Calculated properties

Crystal & Symmetry & Case & Method & Remark & Result & lab value \\
\hline
Li2HOCl & Pnma & - & PBE+D3(BJ) & doubtful & hole effective mass (harmonic mean over directions) 4.114 m_e & - \\
WS2 & - & sheet, +0.5% uniaxial strain along a shortest lattice vector & GFN1-xTB (tight binding) & without LO-TO splitting & highest Γ-point phonon frequency 449 1/cm & - \\
rock-salt SnSb & Fm-3m & - & DFT-PBE & - & N(E) within ~0.2 eV of E_F 0.475 states/eV per atom; mean Fermi speed 13.03 10⁵ m/s; Voigt–Reuss–Hill shear modulus 25.45 GPa; E_Hill 65.48 GPa; elastic constant C11 120.6 GPa; elastic constant C12 16.37 GPa & - \\
In4AlPAs4 & Cm & - & DFT-PBEsol & - & ΔE_f -0.24 eV/atom & - \\
Mn2LaGe2C & P4/mmm & - & TPSS & - & total magnetic moment per atom 0.22 μB per atom & - \\
AlGaO3 & I4/mcm & - & DFT-PBEsol & - & volume 9.4 Å3/atom & - \\
ordered ZnSe0.5Te0.5 & P-4m2 & - & HSEsol & - & calculated direct band gap 1.866 eV & ZnSe0.5Te0.5 (alloy, F-43m): band gap 2.3 eV \\
Ir6WNb & P-6m2 & - & revPBE & - & N(E) within ~0.2 eV of E_F 0.448 states/eV per atom & - \\
AlYO3 & R32 & -3% uniaxial strain along [0001], other dimensions held & SCAN & - & total energy per atom referenced to zero strain 7.940 meV per atom; applied uniaxial stress (σ > 0 for tension) -7.527 GPa & - \\
MoP & P-6m2 & +2% biaxial strain in the (10-10) plane, other dimensions held & SevenNet-l3i5 (machine-learned potential) & - & lowest ω_opt(Γ) (< 0 if imaginary) 284.5 1/cm & - \\
ordered CuAl0.5Ga0.5S2 & I-4 & -2% biaxial strain in the (001) plane & PBE+D3 & - & m_e* 0.18 m_e & - \\
C54-TiSi2 & - & at 16 GPa & DFT-PBEsol & - & lattice parameter a 4.616 angstrom; lattice parameter b 7.898 angstrom; unit cell dimension c 8.312 angstrom; ρ 4.561 g/cc; mean nearest-neighbour distance 2.461 angstrom; shortest center-to-vertex distance in the Si coordination polyhedron 2.455 angstrom & TiSi2 (Fddd): a = 4.8, b = 8.27, c = 8.55 Å (quoted from Rosenkranz and Frommeyer, on the paper's own axes); TiSi2 (orthorhombic, Fddd) at ambient pressure: density 3.9 g/cm³ \\
W2TeO9 & P4/mmm & - & DFT-PBEsol & - & calculated electronic band gap 0.00 eV & - \\
Ba3HfZr2O9 & P4/mmm & - & SevenNet-l3i5 (machine-learned potential) & - & K_0 152 GPa & - \\
ordered W0.5Mo0.5SSe & P3m1 & +1% biaxial strain in the (0001) plane & PBE+D3(BJ) & - & total energy per atom referenced to zero strain 2.924 meV per atom; half-trace of the in-plane stress tensor (compression negative) 2.484 GPa & - \\
Sn3Ge3Si4 & Imm2 & +2.4% biaxial strain in the (100) plane & PET-OMAD-S (machine-learned potential) & - & total energy per atom referenced to zero strain 10.55 meV per atom; half-trace of the in-plane stress tensor (compression negative) 2.805 GPa & - \\
SnZnFe6 & P2/m & - & DFT-PBE & - & ρ 8.040 g/cc; mean nearest-neighbour distance 2.480 angstrom; lattice parameter a 2.682 angstrom; lattice parameter b 7.970 angstrom; unit cell dimension c 5.175 angstrom; cell angle beta (conventional cell) 104.2 ° & - \\
NbYO4 & P-4m2 & - & DFT-PBEsol & doubtful & hole effective mass (harmonic mean over directions) 1.516 m_e & - \\
ordered GeSb2Se1.5Te2.5 & R3m & +2.25% biaxial strain in the (0001) plane & rev-vdW-DF2 & - & lattice parameter a 4.282 angstrom; unit cell dimension c 78.53 angstrom; ρ 6.021 g/cc; mean nearest-neighbour distance 2.941 angstrom; shortest center-to-vertex distance in the Ge coordination polyhedron 2.742 angstrom; first-shell Ge bond distance (max.) 2.859 angstrom & - \\
PbGeSe3 & P3m1 & +3% biaxial strain in the (0001) plane & r²SCAN+rVV10 & doubtful: it relaxed to a cell whose proportions differ from the given one's by over 8% & N(E) within ~0.2 eV of E_F 0.333 states/eV per atom; total energy per atom referenced to zero strain 9.017 meV per atom; half-trace of the in-plane stress tensor (compression negative) 1.779 GPa & - \\
NiPdCoMn & Pmm2 & -3% biaxial strain in the (001) plane, other dimensions held & DFT (LDA) & - & calculated electronic band gap 0.00 eV & - \\
rock salt YN & - & -1.6% uniaxial strain along [110] & PET-OMat-S+D3(BJ) (machine-learned potential) & without LO-TO splitting & highest Γ-point phonon frequency 215 1/cm & - \\
ordered W0.5Mo0.5Te2 & - & sheet & HSE06@PBE & - & calculated direct band gap 1.533 eV & - \\
PtBrCl & Cc & - & DFT (LDA) & - & ΔE_f -0.47 eV/atom & - \\